Computed values

Compound, Symmetry, System, Theory, Remark, Result, experiment
L10 TaIr, -, +0.5% uniaxial strain parallel to [100], PET-OMAD-S (machine-learned potential), -, volume 15.6 Å³ per atom, unstrained TaIr (Pmma): volume = 15.47 Å³/atom (diffraction)
B4AsP3, P-43m, -, DFT-r2SCAN, -, electron effective mass 0.31 electron masses, -
HgZn4SeTe4, R3m, -, PET-OMAD-S+D3(BJ) (machine-learned potential), -, shear modulus (Hill average) 19.83 GPa; Young's modulus (Hill average) 52.90 GPa; elastic constant C11 83.06 GPa; elastic constant C12 37.59 GPa; elastic constant C13 34.86 GPa; elastic constant C33 98.20 GPa, -
ZrCuIn, F-43m, -, HSEsol, -, bulk modulus 115 GPa, -
sudovikovite (platinum diselenide), -, same cell size and shape as CrSe2, r2SCAN+rVV10, without LO-TO splitting, highest zone-center phonon 239 cm⁻¹, -
GeTiO4, P2/c, on the lattice of GeSiO4, DFT-HSE06, -, calculated smallest direct gap 4.782 eV, -
RbK2ScCl6, R-3, -, DFT-r2SCAN, doubtful, electron effective mass 6.11 electron masses, -
LiNbO3-type ZnSnO3, R3c, +4.5% uniaxial strain along [1-100], rigid-ion Morse (force field), -, volume 11.3 Å³ per atom, -
Ge7S2Se2Te3, R-3m, -, DFT (LDA), doubtful: the gap is so narrow that the bands may be inverted, hole mass (harmonic mean over directions) 0.030 m_e, -
InAl4P5, Cm, -, PBEsol+D3(BJ), -, hole mass (harmonic mean over directions) 0.371 m_e, -
Li2CuAs, P63/mmc, -, DFT-PBEsol, -, volume 14.5 Å³ per atom, -
ZrIr2, Cmmm, -, DFT-r2SCAN, -, volume 16.2 Å³ per atom, ZrIr2 (Fd-3m): volume = 16.61 Å³/atom (diffraction)
BaSnTeO6, P-6c2, -, DFT-PBEsol, -, volume 15.8 Å³ per atom, -
Ba2V2Se2OF2, I4/mmm, +1.5% uniaxial strain along [100], AM05, not the ground state; doubtful, volume 18.2 Å³ per atom, -
2H-MoTe2, P63/mmc, +0.5% uniaxial strain along [11-20], r2SCAN+rVV10, -, "energy relative to the unstrained cell 0.207 meV/atom; uniaxial stress, positive in tension 0.579 GPa", -
MoPt2-type WPt2, -, -, DFT-HSE06, -, density of states within about 0.2 eV of the Fermi level 0.431 states/eV per atom; mean Fermi velocity 6.838 10⁵ m/s, -